Simulation summary

PBEsol run on NaLaTi2O6 (sodium lanthanum titanium oxide) [P4/mmm] finished: computed band gap = 1.97 eV
HSEsol run on MoO3-II, ultrathin sheet, 2-layer finished: computed band gap = 2.90 eV; vs measured: bulk MoO3 (Pnma): band gap = 2.9 eV (crystalline)
r2SCAN run on Sc4In2O9 (scandium indium oxide) [Cm] finished: computed band gap = 3.46 eV
SCAN run on In3Al2PAs4 [R3m] finished: computed band gap = 0.44 eV
PBE run on CdTe (cadmium telluride), (110) surface plane, t_film = 7.0 Å finished: computed band gap = 1.47 eV; vs measured: bulk CdTe (sphalerite, F-43m): band gap = 1.5 eV (at Γ)
HSE03 run on rock salt KBr finished: computed band gap = 5.44 eV; vs measured: band gap = 7.4 eV (rock salt, mostly low-temperature values)
rSCAN run on SnGeBi4Te8 [Cm], ultrathin sheet, 2-layer (remark: doubtful: so small a gap may close between the k-points) finished: computed band gap = 0.06 eV
PBE run on NbMoB4 (niobium molybdenum boride) [P6/mmm], (11-20) surface plane, t_film = 4.6 Å finished: computed band gap = 0.00 eV
HSE06 run on Ba2TiSnO6 (barium titanium tin oxide) [Fm-3m] finished: computed band gap = 4.75 eV
HSE06@PBE run on Ga2TeSe [R3m] finished: computed band gap = 0.74 eV; vs measured: GaTe0.5Se0.5 (alloy, monoclinic, C2/m): band gap = 1.8 eV (nanostructure, photoluminescence)
HSE06@PBE run on GeSnSSe [R3m] finished: computed band gap = 0.49 eV
TPSS run on LiInO2 [I41/amd], (110) surface, 7.7 Å film finished: computed band gap = 1.54 eV; vs measured: LiInO2 (I41/amd): optical gap = 4.0 eV (from a Tauc plot, at an unstated temperature, by diffuse reflectance, on a powder)
PBE+D3(BJ) run on Au9HgSn2 intermetallic [C2], (100) surface plane, t_film = 4.4 Å finished: computed band gap = 0.00 eV
non-SCC DFTB+LJ (tight binding) run on (111) C surface [Fd-3m], 6.2 Å slab, dangling bonds saturated with H finished: computed band gap = 8.57 eV; vs measured: bulk C (diamond, Fd-3m): band gap = 5.45 eV (298 K)
HSE06@PBE run on (100) Na4ZrCO6 surface [C2], t_film = 9.3 Å finished: computed band gap = 4.35 eV
HSEsol run on WMoSe4 (tungsten molybdenum selenide), ultrathin sheet (remark: doubtful: the step to a band edge, which was taken from another method's bands, may not hold here) finished: computed band gap = 0.31 eV
HSE06@PBE run on (110) zinc blende SnC surface, 7.1 Å slab, dangling bonds saturated with H finished: computed band gap = 2.91 eV
PBE run on GaAl3As4 (gallium aluminum arsenide) [P-3m1] finished: computed band gap = 0.00 eV; vs measured: Ga0.25Al0.75As (alloy, F-43m): band gap = 2.0 eV (300 K, indirect, Schottky barrier photoresponse)
r2SCAN run on gamma-CuBr [F-43m] finished: computed band gap = 0.90 eV; vs measured: band gap = 3.08 eV (direct)
PBEsol run on In3P2Sb [I-4m2], (100) surface, 4.3 Å film finished: computed band gap = 1.01 eV
HSE06@PBE run on Mg2SSe [R3m] finished: computed band gap = 3.55 eV
r2SCAN run on HfTiN2 [P4/mmm], (110) surface, 8.7 Å film finished: computed band gap = 0.00 eV
PBE run on CoNiGeSi, (001) thin film, ca. 9 Å thick, in the ordered crystal's own setting, outermost Co sites occupied by Ir finished: computed band gap = 0.00 eV
MS2 run on Al2AsSb [P3m1] finished: computed band gap = 0.86 eV